Calculated properties

Al4AsP3 (P-43m); GFN1-xTB (tight binding); G_Hill: 35.77 GPa; Hill Young's modulus EH: 91.61 GPa; elastic modulus C11: 101.2 GPa; elastic modulus C12: 53.90 GPa; elastic modulus C44: 47.23 GPa; VRH Poisson's ratio: 0.281
gallium lutetium oxide (GaLuO3) (R-3); SevenNet-0 (machine-learned potential); G_Hill: 63.10 GPa; Hill Young's modulus EH: 169.2 GPa; elastic modulus C11: 286.9 GPa; elastic modulus C12: 155.1 GPa; elastic modulus C13: 116.2 GPa; elastic modulus C33: 253.7 GPa
B3 TiC; PBEsol; G_Hill: 33.60 GPa; Hill Young's modulus EH: 94.72 GPa; elastic modulus C11: 195.4 GPa; elastic modulus C12: 164.3 GPa; elastic modulus C44: 55.95 GPa; vs experiment: TiC (Fm-3m): shear modulus 187 GPa (single-crystal shear modulus on the glide plane); TiC (rocksalt, Fm-3m): Young's modulus 430 GPa
intermetallic ScNbGa2 (Pmmm); MACE-MPA-0 (machine-learned potential); G_Hill: 56.91 GPa; Hill Young's modulus EH: 146.5 GPa; VRH Poisson's ratio: 0.287; polycrystalline longitudinal sound velocity: 5.352 km s⁻¹; isotropic aggregate VS: 2.926 km s⁻¹; θD from elastic constants: 375.5 K
lithium hafnium molybdenum oxide (Li2HfMoO4) (P-6m2); SevenNet-l3i5 (machine-learned potential); G_Hill: 23.97 GPa; Hill Young's modulus EH: 67.10 GPa; elastic modulus C11: 169.4 GPa; elastic modulus C12: 92.10 GPa; elastic modulus C13: 88.45 GPa; elastic modulus C33: 134.5 GPa
α-SnTe; PET-OMat-S (machine-learned potential); G_Hill: 15.38 GPa; Hill Young's modulus EH: 38.54 GPa; elastic modulus C11: 57.81 GPa; elastic modulus C12: 15.55 GPa; elastic modulus C13: 19.58 GPa; elastic modulus C33: 25.82 GPa; vs experiment: SnTe (Fm-3m): shear modulus 20.8 GPa (isotropic average of measured elastic constants), Young's modulus 51.2 GPa (ultrasonic pulse echo)
intermetallic Co2CuAl (P3m1); PET-OMat-S (machine-learned potential); G_Hill: 63.88 GPa; Hill Young's modulus EH: 167.3 GPa; elastic modulus C11: 233.3 GPa; elastic modulus C12: 123.7 GPa; elastic modulus C13: 78.12 GPa; elastic modulus C33: 289.3 GPa
cobalt nickel silicide (Co4NiSi10) (Immm); PET-OMat-S (machine-learned potential); G_Hill: 63.15 GPa; Hill Young's modulus EH: 167.9 GPa
intermetallic CaTl2Sn (P4/mmm); PET-OMAD-S (machine-learned potential); G_Hill: 15.96 GPa; Hill Young's modulus EH: 42.37 GPa; elastic modulus C11: 57.11 GPa; elastic modulus C12: 38.18 GPa; elastic modulus C13: 30.64 GPa; elastic modulus C33: 55.13 GPa
Mo3Pd (Pm-3m), on the lattice of Mo3Ni; EAM (force field); G_Hill: 34.23 GPa; Hill Young's modulus EH: 95.43 GPa; elastic modulus C11: 164.3 GPa; elastic modulus C12: 142.9 GPa; elastic modulus C44: 70.69 GPa; VRH Poisson's ratio: 0.394
NaYOS (Pmm2); PBEsol; G_Hill: 7.20 GPa; Hill Young's modulus EH: 20.13 GPa; VRH Poisson's ratio: 0.398; polycrystalline longitudinal sound velocity: 3.779 km s⁻¹; isotropic aggregate VS: 1.558 km s⁻¹
rutile GeO2 (P42/mnm); r2SCAN; G_Hill: 150.5 GPa; Hill Young's modulus EH: 380.9 GPa; elastic modulus C11: 345.5 GPa; elastic modulus C12: 209.5 GPa; elastic modulus C13: 193.1 GPa; vs experiment: shear modulus 150.9 GPa (rutile, 293 K, Hill average of single-crystal elastic constants, ultrasonic pulse), Young's modulus 378 GPa (tetragonal, isotropic average), C11 337.2 GPa (rutile structure, 298 K), C12 188.2 GPa (rutile structure, 298 K), C13 187.4 GPa (single crystal, ultrasonics)
In2AlSbAs2 (Cm); PET-OMAD-S (machine-learned potential); G_Hill: 25.03 GPa; Hill Young's modulus EH: 64.83 GPa; VRH Poisson's ratio: 0.295; estimated Vickers hardness (empirical correlation): 3.780 GPa; polycrystalline longitudinal sound velocity: 4.076 km s⁻¹; isotropic aggregate VS: 2.198 km s⁻¹
wurtzite GaAs (P6_3mc); PET-MAD-S 1.6 (machine-learned potential); G_Hill: 40.28 GPa; Hill Young's modulus EH: 99.76 GPa; energy relative to zinc blende: 11.54 meV atom⁻¹; VRH Poisson's ratio: 0.238; estimated Vickers hardness (empirical correlation): 6.082 GPa; polycrystalline longitudinal sound velocity: 4.722 km s⁻¹; vs experiment: GaAs (F-43m): shear modulus 46.6 GPa, Young's modulus 119 GPa (single crystal), Poisson's ratio 0.244 (isotropic average of measured elastic constants), longitudinal speed of sound 5.12 km/s; GaAs (phase not stated): Knoop hardness 750 kgf/mm² (single crystal, 25 g indentation load)
intermetallic TaMoRe2 (P2/m); PET-MAD-S 1.6 (machine-learned potential); G_Hill: 78.37 GPa; Hill Young's modulus EH: 208.8 GPa; VRH Poisson's ratio: 0.332; polycrystalline longitudinal sound velocity: 4.254 km s⁻¹; isotropic aggregate VS: 2.133 km s⁻¹; θD from elastic constants: 284.8 K
InAlNSb (Cm); PET-MAD-S 1.6 (machine-learned potential); G_Hill: 24.70 GPa; Hill Young's modulus EH: 64.34 GPa; VRH Poisson's ratio: 0.302; polycrystalline longitudinal sound velocity: 3.900 km s⁻¹; isotropic aggregate VS: 2.076 km s⁻¹; θD from elastic constants: 254.0 K
ordered Ga4Sn0.5Ge0.5O8 (P-1); GFN1-xTB (tight binding); G_Hill: 49.54 GPa; Hill Young's modulus EH: 129.1 GPa; VRH Poisson's ratio: 0.302; polycrystalline longitudinal sound velocity: 5.605 km s⁻¹; isotropic aggregate VS: 2.982 km s⁻¹; θD from elastic constants: 439.2 K
PdNi3 (R-3m); MACE-MPA-0 (machine-learned potential); G_Hill: 86.30 GPa; Hill Young's modulus EH: 226.5 GPa; elastic modulus C11: 335.0 GPa; elastic modulus C12: 148.7 GPa; elastic modulus C13: 121.9 GPa; elastic modulus C33: 352.2 GPa
ordered Hf0.375Ti0.625N (P2/m); PET-OMat-S (machine-learned potential); G_Hill: 146.2 GPa; Hill Young's modulus EH: 367.8 GPa; VRH Poisson's ratio: 0.258; polycrystalline longitudinal sound velocity: 7.135 km s⁻¹; isotropic aggregate VS: 4.076 km s⁻¹; θD from elastic constants: 616.6 K
potassium tantalum vanadium oxide (K2TaVO6) (Fm-3m); PET-OMAD-S (machine-learned potential); G_Hill: 120.2 GPa; Hill Young's modulus EH: 296.7 GPa; elastic modulus C11: 375.5 GPa; elastic modulus C12: 91.82 GPa; elastic modulus C44: 107.5 GPa; VRH Poisson's ratio: 0.235
copper oxide (CuO) (R-3m), constrained to the NiO lattice; SevenNet-l3i5 (machine-learned potential); G_Hill: 37.81 GPa; Hill Young's modulus EH: 105.8 GPa; VRH Poisson's ratio: 0.399; polycrystalline longitudinal sound velocity: 5.670 km s⁻¹; isotropic aggregate VS: 2.322 km s⁻¹; θD from elastic constants: 370.5 K; vs experiment: unstrained CuO (C2/c): shear modulus 47 GPa (polycrystal, measured elastic data extrapolated to full density), Young's modulus 125 GPa (polycrystal, measured elastic data extrapolated to full density), Poisson's ratio 0.31 (polycrystal, measured elastic data extrapolated to full density), Debye temperature 390 K (calorimetric, low-temperature heat capacity)
TaW3Ge2Si6 (Cm); PET-MAD-S 1.6 (machine-learned potential); G_Hill: 156.4 GPa; Hill Young's modulus EH: 364.0 GPa
ordered PtP1.75Sb0.25 (R3); MACE-MPA-0 (machine-learned potential); G_Hill: 91.05 GPa; Hill Young's modulus EH: 232.2 GPa; elastic modulus C11: 303.5 GPa; elastic modulus C12: 117.8 GPa; elastic modulus C13: 114.5 GPa; elastic modulus C33: 253.2 GPa
strontium titanium chromium oxide (Sr2TiCrO6) (P4/mmm); PET-OMat-S (machine-learned potential); G_Hill: 92.42 GPa; Hill Young's modulus EH: 231.8 GPa; elastic modulus C11: 262.7 GPa; elastic modulus C12: 111.8 GPa; elastic modulus C13: 106.8 GPa; elastic modulus C33: 238.4 GPa